Compound & Space group & Case & Functional & Remark & Result & experimental value \\
\hline
trigonal ordered Sn$_{0.25}$Si$_{0.25}$Ge$_{0.5}$ (11$\bar{2}$0) surface & P3m1, trigonal & d$_{slab}$ = 4.1 Å, hydrogen termination & r2SCAN meta-GGA & - & ionization energy 5.6 eV & - \\
ZrTiSi2 & Pmn21 & (100) surface, 9.2 Å film & DFT (PBEsol) & - & density of states within about 0.2 eV of the Fermi level 0.538 states/eV per atom & - \\
Na2S & Pnma & (001) surface, 4.2 Å film & RPBE & doubtful: it includes the strain energy of another functional's geometry & surface energy 0.3 J/m2 & - \\
ordered Ba$_{0.5}$Sr$_{0.5}$O & - & (11$\bar{2}$0) slab, ~8 Å thick ({110} of the parent cubic lattice), outermost Ba replaced by Mg & r2SCAN meta-GGA & - & electron affinity 1.8 eV & - \\
rock-salt TiN & Fm-3m & (001) surface, 8.5 Å film & DFT (PBE) & - & density of states within about 0.2 eV of the Fermi level 0.574 states/eV per atom & - \\
trigonal As2 B6 N3 P1 & P31m, trigonal & - & GFN1-xTB (tight binding) & - & mean electron mass 0.56 m_e & - \\
4H-silver (0001) surface & P6$_3$/mmc, hexagonal & film thickness 4.7 Å & PW91 & - & work function 4.5 eV & Ag (phase not stated): work function = 4.3 eV (vacuum work function) \\
fcc copper (110) surface & - & film thickness 8.9 Å & DFT (PBE) & - & work function 4.2 eV & work function = 4.48 eV (fcc, single crystal, (110) face, photoemission) \\
LiAlSi & P4/nmm & (001) surface, 19.9 Å film & DFT (PBEsol) & - & surface energy 0.4 J/m2 & - \\
cubic Co1 Cu3 (111) surface & Pm$\bar{3}$m, cubic & film thickness 4.1 Å & MEAM (force field) & - & surface energy 1.3 J/m2 & - \\
orthorhombic Cu2 O3 Sr1 (100) surface & Pmmn, orthorhombic & film thickness 7.9 Å & AM05 & - & electron affinity 4.0 eV & - \\
diamond cubic Si & Fd-3m & (110) surface, 9.7 Å film, hydrogen-capped & DFT (PBE) & - & electron affinity 3.6 eV & - \\
orthorhombic Al1 B2 Fe2 (100) surface & Cmmm, orthorhombic & film thickness 8.7 Å & r2SCAN meta-GGA & doubtful & work function 4.7 eV & - \\
WMoO4 & P-6m2 & neutral W interstitial, 24-atom cell & PBE+D3(BJ) & - & largest shift of a host atom 0.216 Å & - \\
monoclinic Mo2 O12 Te1 W1 & Cm, monoclinic & - & HSE06 hybrid DFT & doubtful: it includes the strain energy of another functional's geometry & energy of mixing from WMoO6 and TeMoO6 in the Cmm2 structure 0.908 meV/atom & - \\
rhombohedral LaAlO3 & R-3c & - & DFT (PBE) & - & bulk modulus 180 GPa & bulk modulus = 177 GPa (rhombohedral perovskite, XRD) \\
monoclinic ordered KCl$_{0.6}$Br$_{0.4}$ & C2/m, monoclinic & neutral bromine monovacancy, supercell of 30 atoms & DFT (PBE) & - & mean outward shift of the defect site's first shell of neighbours -0.013 Å; largest shift of a host atom 0.023 Å & - \\
hexagonal ordered Ta$_{0.5}$Nb$_{0.5}$N & P$\bar{6}$m2, hexagonal & - & PET-OMAD-S (machine-learned potential) & - & volume 11 Å³/atom & - \\
rhombohedral Sb1 Sc1 Se2 Te1 & R3m, rhombohedral & ultrathin sheet, 1L & HSE06 hybrid DFT & doubtful & electron affinity 3.9 eV & - \\
monoclinic Al2 Ga1 Li3 O6 (010) surface & C2/m, monoclinic & film thickness 8.5 Å & r²SCAN+D4 & - & ionization energy 6.3 eV & - \\
Fe4Ni & I4/m & - & EAM (force field) & - & volume 11 Å³/atom & - \\
tetragonal SnO$_2$ (tin dioxide) & I4/m, tetragonal & (100) slab, film thickness 16.2 Å & DFT (PBE) & - & surface energy 0.8 J/m2 & - \\
monoclinic ordered GeSe$_{0.5}$Te$_{0.5}$ & P2$_1$/m, monoclinic & - & rev-vdW-DF2 & - & mean spacing of the layers 11.70 Å & - \\
rhombohedral Al$_2$O$_3$ (alumina) & R$\bar{3}$, rhombohedral & cadmium dopant on an aluminum site (site 2 of 3), 1 of 16 replaced & DFT (PBE) & doubtful & substitution energy 7.7 eV & - \\